{"formula": "TaNb", "sg": "#65", "xc": "PBEsol", "lattice constant a [Å]": 3.271, "lattice constant b [Å]": 4.647, "lattice constant c [Å]": 4.631, "density [g/cm³]": 12.92, "mean distance to the nearest neighbour [Å]": 2.835, "shortest distance from Ta to its first shell of neighbours [Å]": 2.835}
{"formula": "gallium selenide", "case": "two-dimensional crystal", "xc": "PBEsol", "lattice constant a [Å]": 3.753, "mean distance to the nearest neighbour [Å]": 2.455, "height between the outermost atoms [Å]": 4.810}
{"formula": "cubic double perovskite ScPb2TaO6", "xc": "PBE", "lattice constant a [Å]": 8.194, "density [g/cm³]": 8.890, "mean distance to the nearest neighbour [Å]": 2.189, "measured": "a = 8.136 Å (powder X-ray diffraction)"}
{"formula": "MnCo2Pd", "sg": "#99", "case": "+3% uniaxial strain along [110]", "xc": "PBE", "lattice constant a [Å]": 2.788, "lattice constant c [Å]": 6.695, "density [g/cm³]": 8.912, "mean distance to the nearest neighbour [Å]": 2.489, "shortest distance from Pd to its first shell of neighbours [Å]": 2.663, "longest distance from Pd to its first shell of neighbours [Å]": 2.788}